{"compound": "caesium oxide", "space_group": "Pnnm", "experiment": "Cs2O (anti-CdCl2 type, R-3m): formation enthalpy = -346 kJ/mol", "method": "DFT (PBE)", "formation energy from the elements [eV atom⁻¹]": -0.9}
{"compound": "GeO2", "space_group": "I-4m2", "experiment": "GeO2 (phase not stated): formation enthalpy = -580 kJ/mol (298 K)", "method": "hybrid DFT (HSE06)", "formation energy from the elements [eV atom⁻¹]": -1.7}
{"compound": "FeIF", "space_group": "P4₂/mmc", "method": "r2SCAN+U", "maximum atomic magnetic moment μ_max [Bohr magnetons]": 3.38, "net magnetization [T]": 0.00, "lowest energy among non-FM spin configurations, referenced to FM [meV per magnetic atom]": -25.4}
{"compound": "LiMnCoNi", "space_group": "F-43m", "method": "DFT (PBE)", "net magnetization [Bohr magnetons per atom]": 0.8}
{"compound": "Sc2Zr3Si4", "space_group": "P21/c", "method": "DFT (PBE)", "mean atomic volume [Å³/atom]": 19}
{"compound": "TlK₃O₃", "space_group": "C2/m", "method": "DFT (PBE)", "mean atomic volume [Å³/atom]": 21}
{"compound": "LuNiC2", "space_group": "Amm2", "method": "DFT (PBE)", "mean atomic volume [Å³/atom]": 12}
{"compound": "PbBiFeS4", "space_group": "P-1", "method": "a learned potential, on a structure that the potential relaxed and DFT didn't", "V_MLIP (MLIP-relaxed geometry, not DFT-relaxed) [Å³/atom]": 24.78, "formation energy from a machine-learning potential on its own relaxed structure without DFT relaxation [eV atom⁻¹]": -0.361, "MLIP energy above competing phases (MLIP-relaxed structure, no DFT relaxation) [meV per atom]": 115}
{"compound": "BiInSe3", "space_group": "R3m", "method": "vdW-DF3-opt2", "theoretical density [g/cm^3]": 6.89, "energy above the lowest-energy combination of other phases [meV per atom]": -2}
{"compound": "Cr₃KSiO₈", "space_group": "Cm", "method": "DFT (PBEsol)", "remark": "the magnetic order is undecided", "maximum atomic magnetic moment μ_max [Bohr magnetons]": 1.88, "net magnetization [T]": 0.61, "lowest energy among non-FM spin configurations, referenced to FM [meV per magnetic atom]": 0.0}
{"compound": "CuPt-ordered GaAlAs2", "space_group": "R3m", "method": "r2SCANh", "theoretical bandgap [eV]": 1.9}
{"compound": "AuCaAs", "space_group": "P6₃/mmc", "method": "DFT (PBE)", "formation energy from the elements [eV atom⁻¹]": -0.9}
{"compound": "ZnYCsTe₃", "space_group": "Cmcm", "method": "hybrid DFT (HSE06)", "theoretical bandgap [eV]": 2.2}
{"compound": "MnBrCl", "space_group": "Pnma", "method": "a study of an altermagnet's splitting in HSE06 (with r2SCAN+U's k-mesh correction)", "remark": "from a coarse k-mesh", "mean altermagnetic spin-splitting energy calculated with the HSE06 hybrid functional [eV]": 0.010}
{"compound": "K2Y3Mn2Te8", "space_group": "P-3m1", "method": "DFT (PBE)", "formation energy from the elements [eV atom⁻¹]": -1.0}
{"compound": "barium orthosilicate", "space_group": "P2₁/m", "experiment": "Ba2SiO4 (Pnma): volume = 15.84 Å³/atom (diffraction)", "method": "DFT (PBE)", "mean atomic volume [Å³/atom]": 19}
{"compound": "MoPtAl6", "space_group": "P4/nmm", "method": "DFT (r2SCAN)", "mean atomic volume [Å³/atom]": 19}
{"compound": "Cr₂LiF₆", "space_group": "P3̄1c", "method": "DFT (PBE)", "maximum atomic magnetic moment μ_max [Bohr magnetons]": 2.96, "net magnetization [T]": 0.80, "abs(P(EF)) [%]": 100, "lowest energy among non-FM spin configurations, referenced to FM [meV per magnetic atom]": 20.7}
{"compound": "Ga3PSe3", "space_group": "Pc", "method": "a fit to the RPA's screening (on r2SCAN's bands)", "inverse screening radius [Å⁻¹]": 1.21}
{"compound": "Ba₃Sn₂O₈H₂", "space_group": "P1", "method": "r2SCAN+rVV10", "theoretical density [g/cm^3]": 6.30, "energy above the lowest-energy combination of other phases [meV per atom]": 48, "cohesive energy Ec [eV atom⁻¹]": 5.06}
{"compound": "IrMgSr₂O₆", "space_group": "Fm3̄m", "method": "DFT (r2SCAN)", "theoretical density [g/cm^3]": 6.60, "cohesive energy Ec [eV atom⁻¹]": 5.26}
{"compound": "Ni₃SrO₆", "space_group": "Cmcm", "method": "DFT (r2SCAN)", "net magnetization [Bohr magnetons per atom]": 0.0}
{"compound": "V3Mn", "space_group": "Pm-3n", "method": "DFT (r2SCAN)", "theoretical density [g/cm^3]": 6.61, "energy above the lowest-energy combination of other phases [meV per atom]": 56, "cohesive energy Ec [eV atom⁻¹]": 4.37}
{"compound": "nickel trifluoride", "space_group": "R3̄", "method": "r2SCAN+rVV10", "maximum atomic magnetic moment μ_max [Bohr magnetons]": 1.57, "net magnetization [T]": 0.28, "lowest energy among non-FM spin configurations, referenced to FM [meV per magnetic atom]": 11}